Simulation summary

YInSc2N4 in Cmmm | GGA-PBE | a-axis lattice constant 6.536 angstrom | b lattice parameter 9.430 angstrom | cell parameter along the c axis 3.313 angstrom | density ρ 5.688 g/cm³ | mean nearest-neighbor separation 2.324 angstrom | mean nearest-neighbour (NN) distance of yttrium for a coordination number of 6 2.336 angstrom
AgPdAl2 in Fm-3m, Si substituting for Al, 6.25% Si | GGA-PBE | a-axis lattice constant 6.274 angstrom | doped-site bond distance d_avg, averaged over the 8 nearest neighbours 2.728 angstrom | relative variation of the volume per atom 0.221 %
WSeS in P-6m2, Cl_Se (site 1 of 2), 8.33% Cl doping | PBE+D3(BJ) | a-axis lattice constant 3.203 angstrom | cell parameter along the c axis 24.91 angstrom | doped-site bond distance d_avg, averaged over the 3 nearest neighbours 2.508 angstrom | relative variation of the volume per atom -0.692 %
Ag2Sr in Imma, Zr_Sr, 1 out of 8 | r²SCAN | a-axis lattice constant 4.795 angstrom | b lattice parameter 7.614 angstrom | cell parameter along the c axis 8.143 angstrom | doped-site bond distance d_avg, averaged over the 16 nearest neighbours 3.454 angstrom | relative variation of the volume per atom -3.117 %
AlGaO3 in R32, Sn_Al, 1 out of 8 | GGA-PBE | a-axis lattice constant 5.010 angstrom | cell parameter along the c axis 13.53 angstrom | doped-site bond distance d_avg, averaged over the 6 nearest neighbours 2.159 angstrom | relative variation of the volume per atom 4.047 %
NbTaO5 in Pm | GGA-PBE | a-axis lattice constant 3.866 angstrom | b lattice parameter 3.882 angstrom | cell parameter along the c axis 6.841 angstrom
GeSi2 in P1 | GGA-PBEsol | a-axis lattice constant 3.902 angstrom | b lattice parameter 7.798 angstrom | cell parameter along the c axis 8.721 angstrom
Ga3P2As in P3m1, Si_P (site 2 of 2), 1 out of 8 | GGA-PBEsol | a-axis lattice constant 3.897 angstrom | cell parameter along the c axis 9.598 angstrom | doped-site bond distance d_avg, averaged over the 4 nearest neighbours 2.375 angstrom | relative variation of the volume per atom 0.645 %
ordered Al0.5Ga0.5As in Cm | GGA-PBEsol | a-axis lattice constant 14.91 angstrom | b lattice parameter 4.012 angstrom | cell parameter along the c axis 9.579 angstrom
Zn3S2Se in P3m1 | GGA-PBEsol | a-axis lattice constant 3.851 angstrom | cell parameter along the c axis 9.438 angstrom
WMoAl10 in P312, Pb substituting for Al (site 3 of 5), 1 in 30 | LDA | a-axis lattice constant 4.890 angstrom | cell parameter along the c axis 8.803 angstrom | doped-site bond distance d_avg, averaged over the 12 nearest neighbours 2.854 angstrom | relative variation of the volume per atom 2.048 %
Cd3S2Te in I-4m2 | GGA-PBE | a-axis lattice constant 4.365 angstrom | cell parameter along the c axis 18.36 angstrom | density ρ 5.022 g/cm³ | mean nearest-neighbor separation 2.631 angstrom | mean nearest-neighbour (NN) distance of tellurium for a coordination number of 4 2.818 angstrom
rutile TiO2 in P42/mnm, F_O, -1.2% biaxial strain in the (001) plane, 1/16 doping | GGA-PBEsol | a-axis lattice constant 4.539 angstrom | cell parameter along the c axis 2.985 angstrom | doped-site bond distance d_avg, averaged over the 3 nearest neighbours 2.112 angstrom | relative variation of the volume per atom 0.603 %
AlCuTe2 in I-42d | GGA-PBE | a-axis lattice constant 6.091 angstrom | cell parameter along the c axis 12.11 angstrom | density ρ 5.113 g/cm³ | mean nearest-neighbor separation 2.617 angstrom | shortest interatomic distance 2.602 angstrom [measured: a = 5.967, c = 11.8 Å, density 5.5 g/cm³ (chalcopyrite)]
InS in P63/mmc, Si_In, 1 out of 16 | PBE+D3(BJ) | a-axis lattice constant 3.859 angstrom | cell parameter along the c axis 16.03 angstrom | doped-site bond distance d_avg, averaged over the 4 nearest neighbours 2.316 angstrom | relative variation of the volume per atom -1.504 %
Sn2CuAg5 in P21/m | GGA-PBEsol | a-axis lattice constant 5.938 angstrom | b lattice parameter 4.661 angstrom | cell parameter along the c axis 10.10 angstrom | β (conventional cell) 90.52 deg